According to PBEsol, ordered Hf<sub>1.5</sub>Ti<sub>1.5</sub>In (space group C222, no. 21) has a volume of 19.3 Å³/atom.

At the HISS level, ordered Al<sub>0.25</sub>In<sub>0.75</sub>O (space group Amm2, no. 38) shows a volume of 16.4 Å³/atom.

At the MACE-MPA-0 (machine-learned potential) level, S1 Sc2 Se2 (space group Immm, no. 71) shows a volume of 23.4 Å³/atom.

At the r²SCAN level, Ga2 S2 Se1 (space group Cc, no. 9) (-3% (001) biaxial strain) shows a volume of 22.2 Å³/atom.

At the r²SCAN level, Pb3 Se4 Sn2 Te1 (space group R3m, no. 160) shows a volume of 29.6 Å³/atom.

According to HSE06, Cu5 S2 Se1 Te2 (space group R3m, no. 160) has a volume of 20.7 Å³/atom.

According to LDA, Ge4 Ta1 V1 (space group C2/m, no. 12) has a volume of 15.0 Å³/atom.

According to rigid-ion Morse (force field), Mg3Zn2O5 (space group Immm) (at 2 GPa) has a volume of 9.2 Å³/atom.

At the r²SCAN level, Cd1 Cl6 Rb2 Sr1 (space group Fm-3m, no. 225) shows a volume of 31.9 Å³/atom.

According to PET-OMat-S (machine-learned potential), Hf1 O4 Ta2 (space group I4<sub>1</sub>/amd, no. 141) (remark: doubtful: this method may have relaxed the cell to another structure than the given one) has a volume of 11.5 Å³/atom.

According to MS-B86bl, Ag1 In1 Sn8 (space group C222, no. 21) has a volume of 26.7 Å³/atom.

According to LDA, Al1 Lu2 O6 Y1 (space group R-3, no. 148) has a volume of 11.8 Å³/atom.

At the r²SCAN+SOC level, Sr2Zn3Al (space group Cm) shows a volume of 24.1 Å³/atom.

According to HISS, C1 Mn3 Zn1 (space group Pm-3m, no. 221) has a volume of 13.7 Å³/atom.

At the LDA level, Pt1 Sb1 Sn1 (space group Pmn2<sub>1</sub>, no. 31) shows a volume of 22.9 Å³/atom.

At the AM05 level, Mg2 Pt2 Y1 (space group I4/mmm, no. 139) shows a volume of 19.5 Å³/atom.

Experiment gives Rh (Fm-3m) a volume of 13.75 Å³/atom (diffraction). According to r²SCAN, Rh (space group R-3m, no. 166) has a volume of 13.8 Å³/atom.

According to r²SCAN, Ag1 Cu1 Sn1 (space group I4mm, no. 107) has a volume of 17.8 Å³/atom.

According to PBEsol, Cd1 Mg3 S1 Se1 Te2 (space group Cm, no. 8) has a volume of 28.9 Å³/atom.

Experiment gives Ag1 Bi1 O3 (R-3) a volume of 14.81 Å³/atom (diffraction). At the LDA level, Ag1 Bi1 O3 (space group C2/m, no. 12) shows a volume of 14.4 Å³/atom.

At the OFR2 level, Mo1 Pd1 Ti2 (space group Fm-3m, no. 225) shows a volume of 15.2 Å³/atom.

According to SOGGA, Nb1 Zn3 Zr2 (space group P4/mmm, no. 123) has a volume of 16.9 Å³/atom.

According to vdW-DF3-opt1, LiC2O2 (space group C2/m) has a volume of 10.8 Å³/atom.

According to MACE-MPA-0 (machine-learned potential), Hf3 In1 N1 (space group Pm-3m, no. 221) has a volume of 17.7 Å³/atom.

At the LDA level, LuGa3Al2P6 (space group P3m1) shows a volume of 21.0 Å³/atom.

At the r²SCAN level, Cl5 Fr2 O1 W1 (space group I4mm, no. 107) (+1% (001) biaxial strain) shows a volume of 31.8 Å³/atom.

According to PBEsol, O2 Ti3 V1 Zr2 (space group Imm2, no. 44) has a volume of 14.0 Å³/atom.

According to LDA, Ga2 In2 S3 Se1 (space group P3m1, no. 156) (1.5 GPa) has a volume of 22.7 Å³/atom.

According to rigid-ion Morse (force field), Mg3 O8 Sn2 Zn1 (space group P-3m1, no. 164) has a volume of 12.3 Å³/atom.

According to PBEsol, Mg4 O8 Pb1 Si1 (space group P3m1, no. 156) has a volume of 11.6 Å³/atom.

At the r²SCAN+SOC level, C3 Ta2 V3 W1 (space group P3m1, no. 156) shows a volume of 12.1 Å³/atom.

At the PET-OMat-S (machine-learned potential) level, Al3 As1 In1 P3 (space group R3m, no. 160) shows a volume of 22.8 Å³/atom.